Ti6Al3CN2 [Cm]; r2SCAN; volume: 13.3 Å³ per atom
YLaIrZn [F$\bar{4}$3m, no. 216]; r2SCAN-L; volume: 22.8 Å³ per atom
Ni$_{2}$AgCuIn$_{2}$ [P3m1, no. 156]; HSEsol; volume: 14.7 Å³ per atom
MgSc2Co2 [Immm], at 1.5 GPa; r2SCAN; volume: 16.4 Å³ per atom
MgAg$_{2}$SiSe$_{4}$ [Pmn2$_{1}$, no. 31]; HSE06; volume: 25.3 Å³ per atom
MgLiVO4 [Cmcm], at 5 GPa; vdW-DF2; volume: 10.8 Å³ per atom [experiment: MgLiVO4 (Cmcm) at ambient pressure: volume 10.80 Å³/atom (293 K, diffraction)]
CsNbO3 [R3m]; r2SCAN; volume: 15.4 Å³ per atom [experiment: CsNbO3 (P21/c): volume 18.67 Å³/atom (diffraction)]
MgC2 [P42/mnm], +1.6% biaxial strain in the (110) plane; PBEsol; volume: 12.9 Å³ per atom
AlNbO$_{4}$ [Cmmm, no. 65]; HSE06; volume: 10.2 Å³ per atom
HfTiSi [P4/nmm, no. 129]; MACE-MPA-0 (machine-learned potential); volume: 17.1 Å³ per atom
KAuSe$_{2}$ [P4/mbm, no. 127]; HISS; volume: 28.2 Å³ per atom [experiment: volume 27.16 Å³/atom (diffraction)]
WZnAl2 [I-4m2], -1% biaxial strain in the (001) plane; r2SCAN+rVV10; volume: 14.2 Å³ per atom
ScZrN [P$\bar{6}$m2, no. 187]; r2SCAN+SOC; volume: 15.9 Å³ per atom
Ba2ZrSnO6 [Fm-3m], at 4 GPa; MS-B86bl; volume: 14.4 Å³ per atom
Ba$_{2}$Ca$_{2}$BiTe$_{2}$Br [I4/mmm, no. 139]; HSE06; volume: 38.9 Å³ per atom
In$_{4}$Al$_{2}$As$_{3}$Sb$_{3}$ [P3m1, no. 156]; r2SCAN+SOC; volume: 29.8 Å³ per atom
TiNbNi2Zn2 [P-3m1], -2% uniaxial strain along [1-100]; HSE06; volume: 13.4 Å³ per atom
Rb$_{2}$PdH$_{6}$ [Fm$\bar{3}$m, no. 225]; LDA; volume: 15.6 Å³ per atom
GeAs [I4mm, no. 107]; HSE06; volume: 20.2 Å³ per atom
Mg$_{3}$CuS$_{3}$Se [Cm, no. 8]; PBEsol; volume: 21.9 Å³ per atom
La$_{6}$BiAsO$_{12}$ [R$\bar{3}$, no. 148]; r2SCAN+D3(BJ)-ATM; volume: 17.2 Å³ per atom
MgGa4O7 [C2/c]; GFN1-xTB (tight binding); volume: 13.3 Å³ per atom
Mg$_{2}$GeSe$_{4}$ [Fd$\bar{3}$m, no. 227], at 1.5 GPa; PBEsol; volume: 22.3 Å³ per atom
NbRh$_{2}$ [Fd$\bar{3}$m, no. 227]; optB86b-vdW; volume: 15.4 Å³ per atom
LiBaGaSb$_{2}$ [I$\bar{4}$m2, no. 119]; SOGGA11; volume: 28.2 Å³ per atom
LiH [R3m, no. 160], -1.5% isotropic strain within the (0001) plane; HSE06; volume: 7.8 Å³ per atom [experiment: unstrained LiH (Fm-3m): volume 8.45 Å³/atom (diffraction)]
TiSiC$_{2}$ [R3m, no. 160]; rSCAN; volume: 11.7 Å³ per atom
Sr$_{3}$AlO [Pm$\bar{3}$m, no. 221]; vdW-DF3-opt2; volume: 27.0 Å³ per atom
HfIr [P4/mmm, no. 123]; SevenNet-l3i5 (machine-learned potential); volume: 17.6 Å³ per atom
Rb$_{3}$K$_{3}$TeS$_{2}$Se$_{3}$ [R3, no. 146], -0.75% strain applied along the [1$\bar{1}$00] axis; PET-OMat-S (machine-learned potential); volume: 38.3 Å³ per atom
Ba$_{2}$LiCu [P4/mmm, no. 123]; PET-MAD-S 1.6 (machine-learned potential); volume: 34.7 Å³ per atom
CuCdInS$_{3}$ [Cm, no. 8]; SOGGA; volume: 21.8 Å³ per atom